First-principles data

At the r²SCAN with the coupling to phonons level, ZrCu4Ag [F-43m, no. 216] shows a linear specific heat coefficient at the r2SCAN level of 13.44 mJ/(mol K²). According to Meep, on r²SCAN, MgZrPt4 [F-43m] has a dense L/S contrast of the mask of 94.4 % and a two-pitch best-focus delta of the mask of 7.5 nm. According to r2SCAN, Na2PbO3 [C2/c, no. 15] (temperature: 300) has a lattice thermal conductivity along the c axis at 300 K (BTE, r2SCAN) of 3.97 W/mK. At the r2SCAN level, Pd5SnTe2 [Pbam, no. 55] shows a second-largest principal plasma energy ħω_p as a fraction of the largest of 0.85, a flat-surface solar absorptance of 37 %, a visible light transmittance of a film 10 nm thick of 31 %, a −Re(ε)/Im(ε) at a wavelength of 633 nm of 0.38, a power reflection coefficient at 633 nm of 61 % and a variation of reflectance R with polarisation at 633 nm of 10 points. At the Ziman's formula (on r²SCAN's electron-phonon coupling, with PBEsol's spin-orbit correction) level, Th2Pd [I4/mcm, no. 140] shows a relative increase in electron-phonon resistivity with temperature at 300 K in r²SCAN (spin-orbit correction included, if any) of 0.340 % per K. At the r2SCAN level, Ni14AlSn [P4/mmm, no. 123] shows an average volume per atom of 11.2 Å^3/atom. According to r2SCAN, Nd2Si2O7 [C2/m] has an average volume per atom of 14.2 Å^3/atom. When Nd2Si2O7 (P212121) is measured, the volume is 13.84 Å³/atom (diffraction). According to HSE06, spinel MgRh2O4 has a calculated bandgap energy of 3.10 eV.